Calculated properties

GeSi [Ama2] (+1% uniaxial strain along [010]) was studied in DFT-PBEsol, where its lowest zone-centre optic mode frequency (negative when imaginary) equals 64.73 1/cm. Within SCAN, PdPtSc2 [Fm-3m] is found to have a DOS near EF (about ±0.2 eV) of 0.566 states/eV per atom and an avg. Fermi velocity vF of 6.595 10⁵ m/s. Cu3In [P-3m1] was studied in PET-OMAD-S (machine-learned potential), where its mean atomic volume equals 14.4 Å^3/atom. B2I8Mg [P-3m1] was studied in SevenNet-l3i5+D3(BJ) (machine-learned potential), where its mean atomic volume equals 38.7 Å^3/atom. Br6CdPb2 [P3m1] was studied in rev-vdW-DF2, where its bulk elastic modulus equals 17 GPa. GeO4Si [C2221] was studied in DFT-PBE, where its hole effective mass (harmonic mean over directions) equals 2.565 m₀. Within DFT-PBE, Ge6SeSnTe6 [Cm] (+3% uniaxial strain along [100]) is found to have a lattice constant a of 7.919 Å, a unit-cell edge length b of 4.224 Å, a c of 24.39 Å, a ρ of 5.761 g/cc, an average nearest-neighbour interatomic distance of 2.809 Å and a distance from tellurium to the closest atom in its first coordination shell of 2.822 Å. GaInNSb [P3m1] (-1% biaxial strain in the (0001) plane) was studied in DFT-PBEsol (remark: doubtful), where its avg. Fermi velocity vF equals 4.633 10⁵ m/s and its strain energy per atom equals 1.786 meV per atom. cubic perovskite O3SrZr was studied in GW (G0W0@PBEsol), where its calculated minimum vertical band gap equals 5.332 eV. In experiments on unstrained Cu2Se4SnZn (tetragonal, I-4), the band gap is 1.0 eV. Within RPBE+D3, kesterite-type Cu2Se4SnZn (-2.25% biaxial strain in the (001) plane) is found to have a calculated electronic band gap of 0.00 eV. Within DFT-r2SCAN, I2O5 [P21/c] (-3% biaxial strain in the (010) plane) is found to have a hole effective mass (harmonic mean over directions) of 1.620 m₀, a strain energy per atom of 5.204 meV per atom and a mean biaxial stress (tension positive) of -1.845 GPa. Ge3Si11 [Imm2] (at 1.5 GPa) was studied in GFN1-xTB (tight binding) (remark: doubtful), where its CBM effective mass equals 0.47 m₀. Within DFT-PBEsol, CaHfMoO6 [P312] is found to have a calculated electronic band gap of 2.66 eV. When unstrained CdSe (sphalerite, F-43m) is measured, the band gap is 1.7 eV (300 K, direct). Within DFT-r2SCAN, cubic CdSe [F-43m] (+3% uniaxial strain along [001]) is found to have a calculated electronic band gap of 0.96 eV. Fe3Ni3Pt2 [P4mm] (-4.5% uniaxial strain along [110], other dimensions held) was studied in DFT-PBEsol, where its DOS near EF (about ±0.2 eV) equals 0.959 states/eV per atom, its spin polarization near the Fermi level equals -33.03 %, its maximum local spin moment equals 2.710 μ_B, its strain energy per atom equals 35.31 meV per atom and its uniaxial stress (tension positive) equals -21.76 GPa. TiMoN2 [P63/mmc] (at 4 GPa) was studied in SevenNet-l3i5 (machine-learned potential), where its mean atomic volume equals 9.9 Å^3/atom. Within MACE-MPA-0 (machine-learned potential), hcp Cd (remark: without LO-TO splitting) is found to have an ω_max(Γ) of 85 1/cm. Experimentally, IrO2 (P42/mnm) has a volume of 10.68 Å³/atom (diffraction). Within PET-OMat-S (machine-learned potential), IrO2 [P42/mnm] is found to have a mean atomic volume of 11.0 Å^3/atom. RbThCuS3 [Cmcm] was studied in DFT-PBEsol (remark: without LO-TO splitting), where its ω_max(Γ) equals 339 1/cm. Within DFT-PBE, Cu2NbTi [Pmm2] is found to have an E_f of 0.14 eV/atom. As measured, O2Ti (anatase, I41/amd) at ambient pressure has a smallest direct gap of 3.5 eV. Within DFT (LDA), anatase (O2Ti) (at 10 GPa) is found to have a calculated minimum vertical band gap of 2.382 eV. AlAsGaSb [P3m1] was studied in rSCAN, where its lowest zone-centre optic mode frequency (negative when imaginary) equals 53.39 1/cm. Sn5GeSi10 [P2] (-1% biaxial strain in the (100) plane) was studied in DFT-HSE06, where its calculated minimum vertical band gap equals 0.529 eV. Within DFT-PBE, HfO4Sn [Pmn21] (at 2 GPa) is found to have a lattice constant a of 3.227 Å, a unit-cell edge length b of 9.664 Å, a c of 4.836 Å, a ρ of 7.955 g/cc, an average nearest-neighbour interatomic distance of 2.082 Å and a ⟨dNN⟩ (Sn site, 6-fold coordination) of 2.083 Å. In experiments on unstrained FeNi3 (Pm-3m), the ordered moment is 3 μB (for Fe, ordered alloy, approximate value, neutron scattering). Within LAK, FeNi3 [R-3m] (+2% uniaxial strain along [11-20]) is found to have a DOS near EF (about ±0.2 eV) of 0.814 states/eV per atom, an avg. Fermi velocity vF of 3.904 10⁵ m/s, a spin polarization near the Fermi level of -69.58 % and a maximum local spin moment of 2.882 μ_B. Ba2O6SnTi [P4/mmm] (+3% biaxial strain in the (001) plane) was studied in DFT-PBE, where its mean biaxial stress (tension positive) equals 7.383 GPa. Within DFT-PBE, Ba3O9SnTi2 [P4/mmm] is found to have a mean atomic volume of 13.5 Å^3/atom. Within r2SCAN0, rock-salt YbSe [Fm-3m] is found to have a calculated minimum vertical band gap of 2.264 eV. Cu2O [Pn-3m] was studied in LDA+U, where its lowest zone-centre optic mode frequency (negative when imaginary) equals 74.07 1/cm. HfSi4Ta3 [Pm] was studied in DFT-PBEsol, where its DOS near EF (about ±0.2 eV) equals 0.497 states/eV per atom. Within PBEsol+D3(BJ), Cu2In3 [C2/m] (remark: doubtful: it includes the strain energy of another functional's geometry) is found to have an E_f of 0.17 eV/atom. MoS2Se2W [P3m1] (at 2 GPa) was studied in DFT-PBE, where its hole effective mass (harmonic mean over directions) equals 0.727 m₀.